Compound	Space group	System	Theory	Remark	Result	observed
AsSBr	P21/m	-	PBEsol+D3(BJ)	without LO-TO splitting	highest zone-center phonon 333 cm⁻¹	-
KHS	P21/m	-	r2SCAN meta-GGA	-	lowest optical phonon at the zone centre (negative if imaginary) 55.63 cm⁻¹; mean electronic relative permittivity 2.708; long-wavelength refractive index (mean over directions) 1.646	-
AgNi2Sb	#225	-	r2SCAN meta-GGA	without LO-TO splitting	highest zone-center phonon 190 cm⁻¹	-
MgAg2Al2	C2/m	+3.6% biaxial strain in the (001) plane	PET-MAD-S 1.6 (machine-learned potential)	-	lowest optical phonon at the zone centre (negative if imaginary) 66.63 cm⁻¹	-
orthorhombic lanthanum tantalate	-	biaxially strained by +3% in the (100) plane	GGA-PBEsol	-	volume 14 Å³ per atom	unstrained LaTaO4 (Cmc21): volume = 13.61 Å³/atom (diffraction)
rocksalt magnesium selenide	-	uniaxially strained by +2.4% along [001]	PET-OMAD-S (machine-learned potential)	-	volume 20 Å³ per atom	-
WNb2TaP4	#25	-	OFR2	-	density of states within about 0.2 eV of the Fermi level 0.408 states/eV per atom	-
Mn2La2O3Te2	#139	-	TPSS	-	largest spin moment on one atom 4.143 μB	-
Al3Fe2	#139	-	r2SCAN meta-GGA	-	density of states within about 0.4 eV of the Fermi level 0.824 states/eV per atom; spin polarisation near the Fermi level -22.73 %; largest spin moment on one atom 0.144 μB	-
ordered Mg0.5Zn0.5O	#166	-	HSE06 hybrid DFT	-	theoretical smallest direct gap 4.817 eV	Mg0.5Zn0.5O (alloy, P63mc): band gap = 4.5 eV (film)
Zr4C2SbP	#187	-	r2SCAN meta-GGA	-	density of states within about 0.2 eV of the Fermi level 0.479 states/eV per atom	-
Sn3S5Se	#157	biaxially strained by +1.5% in the (0001) plane	r²SCAN+D3(BJ)	without LO-TO splitting	highest zone-center phonon 325 cm⁻¹	-
BiLiOSe	#129	biaxially strained by -1.5% in the (001) plane	r2SCAN meta-GGA	-	lattice constant a 3.914 Å; lattice constant c 9.119 Å; density 7.391 g/cm³; mean distance to the nearest neighbour 2.422 Å; shortest distance from O to its first shell of neighbours 2.322 Å; longest distance from O to its first shell of neighbours 2.322 Å	-
ordered MgSe0.5Te0.5	#123	-	WC	-	formation energy -1.1 eV per atom	-
RhV6Si	#200	-	PET-OMAD-S (machine-learned potential)	without LO-TO splitting	highest zone-center phonon 341 cm⁻¹	-
Al3Rh2Mn	#123	biaxially strained by +3% in the (110) plane	r2SCAN meta-GGA	-	lowest optical phonon at the zone centre (negative if imaginary) 99.30 cm⁻¹	-
SnPb3O6	#148	uniaxially strained by -1% along [11-20]	GGA-PBEsol	-	volume 14 Å³ per atom	-
Ga6P5Sb	#156	with the lattice vectors of In6P5Sb	r2SCAN meta-GGA	-	theoretical band gap 0.0 eV	-
SnCd2Ti	#123	-	DFT-LDA	-	density of states within about 0.2 eV of the Fermi level 0.460 states/eV per atom; mean Fermi velocity 4.716 10⁵ m/s	-
ordered Mg0.25Hg0.25Zn0.5S	#121	-	GGA-PBEsol	-	volume 21 Å³ per atom	-
chalcopyrite copper aluminum disulfide	-	uniaxially strained by +2% along [001]	r2SCAN meta-GGA	-	lowest optical phonon at the zone centre (negative if imaginary) 83.56 cm⁻¹; mean electronic relative permittivity 6.008; long-wavelength refractive index (mean over directions) 2.451; birefringence (extraordinary less ordinary index) 0.005	unstrained CuAlS2 (chalcopyrite, I-42d): refractive index = 2.4
magnesium boron nitride	#123	biaxially strained by -1.6% in the (001) plane	r2SCAN meta-GGA	-	volume 10 Å³ per atom	unstrained Mg3BN3 (P63/mmc): volume = 12.46 Å³/atom (diffraction)
magnesium sesquicarbide	#12	uniaxially strained by +2.4% along [001]	r2SCAN meta-GGA	-	lowest optical phonon at the zone centre (negative if imaginary) 232.0 cm⁻¹	-
hafnium oxide	#31	-	GGA-PBEsol	-	formation energy -3.6 eV per atom	HfO2 (phase not stated): formation enthalpy = -1113 kJ/mol (298 K)